Calculated properties

GGA-PBEsol run on rutile SnO2 (P42/mnm), +3.6% shear strain between [100] and [001] (remark: without LO-TO splitting) finished: highest zone-center phonon = 733 cm-1 [experiment: unstrained SnO2 (rutile (cassiterite), P42/mnm): highest zone-centre phonon 773 cm⁻¹ (Raman)]
GGA-PBE run on Al4P3Bi (Amm2) (remark: without LO-TO splitting) finished: highest zone-center phonon = 417 cm-1
GGA-PBEsol run on CuPt-ordered In0.5Ga0.5P (R3m) (remark: without LO-TO splitting) finished: highest zone-center phonon = 352 cm-1 [experiment: In0.5Ga0.5P (alloy, F-43m): highest zone-centre phonon 372 cm⁻¹ (infrared transmission)]
MACE-MPA-0 (machine-learned potential) run on KLaHfO4 (P4/nmm) (remark: without LO-TO splitting) finished: highest zone-center phonon = 770 cm-1
EAM (force field) run on TiMoCo6 (P-6m2) (remark: without LO-TO splitting) finished: highest zone-center phonon = 320 cm-1
PET-OMat-S (machine-learned potential) run on LaAu3GeAl (P2/m) (remark: without LO-TO splitting) finished: highest zone-center phonon = 282 cm-1
MACE-MPA-0 (machine-learned potential) run on ordered Rb1.5K1.5AgO (Pmmm) (remark: without LO-TO splitting) finished: highest zone-center phonon = 226 cm-1
PET-OMAD-S+D3(BJ) (machine-learned potential) run on zinc-blende GaSb (F-43m), -1.6% uniaxial strain along [001] (remark: without LO-TO splitting) finished: highest zone-center phonon = 227 cm-1 [experiment: unstrained GaSb (zinc blende, F-43m): highest zone-centre phonon 225.6 cm⁻¹ (Raman scattering)]